First-principles data

crystal & symmetry & case & functional & result & measured \\
\hline
CuGaN2Se6 & P-31c & - & rev-vdW-DF2 & E$_{f}$ 0.3 eV atom⁻¹ & - \\
CuUCsSe$_{3}$ & No. 63 & +1% biaxial strain in the (100) plane & GGA-PBEsol & atomic volume 28 Å^3/atom & unstrained CuUCsSe3 (Cmcm): volume = 29.22 Å³/atom (153 K, diffraction) \\
C28H14O6 & P21/c & at 2 GPa & r²SCAN+D3(BJ) & hole effective mass (harmonic mean over directions) 2.152 m_0 & - \\
PbCu$_{4}$SiS$_{4}$Se$_{2}$ & No. 8 & -2.4% biaxial strain in the (001) plane & r²SCAN & lattice parameter along the a axis 6.487 Å; unit-cell parameter b 11.31 Å; c-axis length 6.748 Å; volumetric mass density 5.432 g/cm3; average nearest-neighbor distance 2.249 Å; smallest first-neighbour distance of sulfur 2.145 Å & - \\
AlIn$_{3}$N$_{3}$As & No. 6 & +2.4% biaxial strain in the (100) plane & PET-OMat-S+D3(BJ) (machine-learned potential) & E(ε) − E(0) 11.89 meV per atom; average in-plane normal stress (+ tensile, − compressive) 4.603 GPa & - \\
PdCaGe & No. 14 & - & MS0 & DOS near E$_{F}$ (about ±0.4 eV) 0.380 states/eV per atom & - \\
BiTlKH & No. 156 & - & r²SCAN & atomic volume 30 Å^3/atom & - \\
MnCs$_{2}$F$_{6}$ & No. 164 & -2% biaxial strain in the (0001) plane & B1WC & maximum local spin moment 2.810 Bohr magnetons & - \\